We ran r2SCAN+rVV10 on cubic Ni$_{5}$Se$_{8}$ (F$\bar{4}$3m, No. 216) and found that its volume per atom is 18.3 Å3/atom.
We ran DFT (r2SCAN) on cubic Ho$_{4}$Sb$_{3}$ (I$\bar{4}$3d, No. 220) and found that its bulk modulus B is 74 GPa.
When tetragonal NbIr$_{2}$ (I4$_{1}$/amd, No. 141) is calculated with DFT (r2SCAN), the modulus of rigidity is 147 GPa and the Young's modulus E is 381 GPa.
We ran r2SCAN+rVV10 on tetragonal Sc$_{4}$TiN$_{4}$ (I4/m, No. 87) and found that its volume per atom is 12.2 Å3/atom.
We ran r2SCAN+rVV10 on orthorhombic GeS$_{2}$F$_{12}$ (Pnnm, No. 58) and found that its computed E$_{g}$ is 5.89 eV.
When tetragonal ordered Sr$_{0.75}$Ca$_{0.25}$TiO$_{3}$ (P4/mmm, No. 123) is calculated with hybrid DFT (HSE06), the mass per unit volume is 4.87 g/cm^3 and the energy above the lowest-energy combination of other phases is 15 meV per atom.
We ran DFT (r2SCAN) on tetragonal PrRh2Si2 (I4/mmm) (remark: 4f moments left out) and found that its magnetic moment per atom is 0.00 μB/atom.
We ran DFT (r2SCAN) on BiCrO3 (Pnma) and found that its volume per atom is 11.6 Å3/atom. Experiment gives BiCrO3 (C2/c) a volume of 11.78 Å³/atom (7 K, diffraction).
We ran a Pourbaix diagram (r2SCAN, with tabulated energies of ions and oxides) on BaZn2O3 (Cmc21) (pH: 7) and found that its Pourbaix decomposition energy at pH 7 and 1.23 V is 0.43 eV/atom, its fraction of atoms, not counting oxygen and hydrogen, that pass into solution or the gas phase at pH 7 and a potential of 1.23 V is 100 % and its volume ratio of oxygen-containing solid products to the parent phase at pH 7 and 1.23 V is 0.0.
We ran r2SCAN+rVV10 on the (100) surface plane of tetragonal Sr$_{2}$Nb$_{5}$O$_{9}$ (P4/mmm, No. 123) and found that its surface formation energy is 1.55 J/m^2.
When orthorhombic Sr$_{3}$(BO$_{3}$)$_{2}$ (Pnnm, No. 58) is calculated with hybrid DFT (HSE06), the computed minimum vertical gap between the valence and conduction bands is 5.30 eV.
We ran DFT (r2SCAN) on triclinic SrWN$_{3}$ (P1, No. 1) and found that its electronic contribution to the dielectric constant from r2SCAN is 7.25.